First-principles data

| crystal | symmetry | system | method | remark | static dielectric constant | observed |
|---|---|---|---|---|---|---|
| HfSnO4 | Pmma | - | DFT-PBEsol | - | 6.7 | - |
| AlN | F-43m, no. 216 | +2% uniaxial strain parallel to [001] | DFT-PBE | - | 8.7 | AlN (F-43m): static permittivity = 8.07 (film, from the ellipsometric dielectric function) |
| zinc blende CdS | - | (110)-plane biaxial strain: -0.75% | DFT-PBEsol | doubtful | 9.8 | unstrained CdS (P63mc): static permittivity = 9.4 |
| Ca2H2ClBr | P4mm, no. 99 | -3% equibiaxial strain in (001), other strain components zero | PBE+D3(BJ) | - | 8.2 | - |
| W2S3Se | P3m1 | +1% biaxial strain in the (0001) plane, other dimensions held | PBE+D3(BJ) | doubtful | 12.2 | - |
| ScBN2 | P3m1, no. 156 | same cell size and shape as AlBN2 | DFT-PBEsol | - | 15.6 | - |
| ordered AlP0.375As0.625 | Pm, no. 6 | -3.6% uniaxial strain parallel to [001] | DFT-PBEsol | doubtful | 11.1 | - |
| CeO2 | I41/amd, no. 141 | - | DFT (LDA) | - | 19.7 | CeO2 (Fm-3m): static permittivity = 23 (microwave dielectric resonator) |
| wurtzite-derived MgGeN2 | - | -2.25% equibiaxial strain in (001), other strain components zero | DFT-PBE | - | 8.8 | - |
| delafossite CuLaO2 | R-3m, no. 166 | - | DFT-PBEsol | - | 12.4 | - |
| willemite-II Si3N4 | - | (111)-plane biaxial strain: +3% | DFT-PBE | - | 9.8 | unstrained Si3N4 (amorphous): static permittivity = 7.2 (298 K) |
| CTiO4 | I41/amd, no. 141 | - | DFT-PBE | - | 19.1 | - |
| ordered In0.5Ga0.25Al0.25P | Cm, no. 8 | -3% equibiaxial strain in (001), other strain components zero | DFT-PBEsol | - | 12.1 | - |
| ordered WSe0.25S1.75 | R3m, no. 160 | +1% equibiaxial strain in (0001), other strain components zero | PBE+D3(BJ) | - | 12.1 | - |
| YScAlN3 | P3m1, no. 156 | - | DFT-PBE | - | 45.0 | - |
| zinc blende AlP | - | +2% equibiaxial strain in (001), other strain components zero | DFT-PBEsol | - | 10.7 | unstrained AlP (zincblende, F-43m): static permittivity = 9.8 |
| ordered ZrCoSb0.75As0.25 | P-43m, no. 215 | - | DFT-PBE | doubtful | 28.2 | - |
| sinoite (Si2N2O) | - | (001)-plane biaxial strain: -4.5% | DFT-PBEsol | - | 6.3 | unstrained Si2N2O (Cmc21): static permittivity = 4.8 (ceramic, at 10 GHz) |
| Hf2ZrS6 | P-3m1 | +0.75% uniaxial strain along [1-100] | PBE+D3(BJ) | - | 32.8 | - |
| Ge2CO2 | I-4m2, no. 119 | +1% equibiaxial strain in (001), other strain components zero | PBE+D3(BJ) | - | 9.2 | - |
| rock salt CaO | - | (001)-plane biaxial strain: +3% | r2SCAN+D3(BJ)-ATM | - | 17.1 | unstrained CaO (Fm-3m): static permittivity = 11.8 (ceramic, at 1 MHz) |
| Ga5AlN6 | R3 | - | DFT-r2SCAN | - | 9.6 | - |
| ordered Cs0.5K0.5Br | P-3m1, no. 164 | (0001)-plane biaxial strain: +1.5% | DFT-PBE | - | 6.5 | - |
| TiSiC2 | R3m, no. 160 | (0001)-plane biaxial strain: -2% | DFT-r2SCAN | - | 18.2 | - |
| ordered Hf0.25Zr0.75O2 | C222, no. 21 | - | DFT-PBEsol | - | 15.2 | - |
| HfSiC2 | R3m, no. 160 | (0001)-plane biaxial strain: +1.5% | DFT-PBE | - | 16.5 | - |
| Sc3AlIn2N6 | P31m, no. 157 | same cell size and shape as Ga3AlIn2N6 | DFT-r2SCAN | - | 10.4 | - |
| Cu2GaAlO4 | P-3m1 | - | DFT-PBEsol | - | 10.0 | - |
| GeSiN2O | P21, no. 4 | - | DFT-PBEsol | - | 6.8 | - |
| cubic ZnS | - | (001)-plane biaxial strain: +2.4% | DFT-PBEsol | - | 9.3 | unstrained ZnS (β, F-43m): static permittivity = 8.3 |
| SbBr3 | C2/m, no. 12 | - | PBE+D3(BJ) | - | 16.5 | SbBr3 (P212121): static permittivity = 5.1 (at 375 MHz) |
| CaPbF4 | R-3m, no. 166 | (0001)-plane biaxial strain: -1% | DFT-PBEsol | - | 15.0 | - |